Formula  Space group  System  Functional  Remark  Result  experimental value
intermetallic ZrPtGa  P6_3/mmc, no. 194  +1.5% uniaxial strain along [11-20]  PET-MAD-S 1.6 (machine-learned potential)  without LO-TO splitting  highest Γ-point phonon frequency 257 cm^-1  -
gold aluminum sulfide AuAlS2  R-3m, no. 166  -  evGW@r2SCAN  -  computed energy band gap 2.56 eV  -
gold gallium sulfide AuGaS2  I-42d, no. 122  on the lattice of AgGaS2  MACE-MPA-0 (machine-learned potential)  -  softest optical mode frequency at q = 0 (negative if unstable) -29.59 cm^-1  -
6H-ZnS  -  -  r2SCAN  without LO-TO splitting  highest Γ-point phonon frequency 341 cm^-1  ZnS (F-43m): highest zone-centre phonon = 278 cm⁻¹ (at 16 K, by Raman scattering)
intermetallic HfAuZn2  F-43m, no. 216  -  LDA (VWN)  -  electronic density of states near the Fermi level (within about 0.2 eV) 0.349 states/eV per atom; average band velocity magnitude at E_F 6.749 10⁵ m/s  -
copper aluminum silicide Cu2AlSi  Fm-3m, no. 225  -  RPA@r2SCAN  -  formation enthalpy 0.19 eV per atom  -
ZrRb2ClI3Br2  Cm, no. 8  +2% uniaxial strain along [001]  r2SCAN  -  volume 39.6 A^3/atom  -
Ba2NiGe  R3m  on the lattice of Ba2PdGe  HSE06  -  computed energy band gap 0.00 eV  -
GdLuCo2Si2  Imma  -  LDA+U  -  electronic density of states near the Fermi level (within about 0.4 eV) 0.802 states/eV per atom; electron spin polarization in an energy window around E_F 9.25 %; largest atomic spin magnetic moment 6.981 μB  -
NbAl  C2/m  -  PBEsol  -  volume 16.4 A^3/atom  -
cadmium mercury oxide CdHgO2  P6_3/mmc, no. 194  -  r2SCAN  -  volume 16.4 A^3/atom  CdHgO2 (C2/m): volume = 15.04 Å³/atom (diffraction)
pyrite-type PdSe2  -  -  PBEsol  without LO-TO splitting  highest Γ-point phonon frequency 196 cm^-1  PdSe2 (orthorhombic puckered pentagonal layered, Pbca): highest zone-centre phonon = 271.5 cm⁻¹ (300 K, Raman)
intermetallic TiTaCu  P4/nmm, no. 129  at 6 GPa  HISS  -  computed energy band gap 0.00 eV  -
lithium gold selenide Li3AuSe2  R-3c, no. 167  -  r2SCAN  -  computed energy band gap 2.58 eV  -
NaTl3Br4  Cmmm  -  r2SCAN  -  unit cell dimension a 9.318 Å; b 13.05 Å; unit-cell parameter c 4.576 Å; mass per unit volume 5.704 g/cm3; average nearest-neighbour interatomic distance 3.183 Å; mean Tl–neighbor distance (6 nearest neighbors) 3.319 Å  -
LiNbO3-type MgTiO3  R3c  -  r2SCAN  -  unit cell dimension a 5.069 Å; unit-cell parameter c 13.74 Å; mass per unit volume 3.916 g/cm3; average nearest-neighbour interatomic distance 1.888 Å; min. O–1NN distance 1.849 Å; distance from oxygen to the furthest atom in its first coordination sphere 2.141 Å  a = 5.077, c = 13.716 Å (LiNbO3-type, quenched from 21 GPa and 1600 °C, measured at ambient pressure, powder X-ray diffraction); MgTiO3 (geikielite, rhombohedral, R-3): density = 3.896 g/cm³ (X-ray)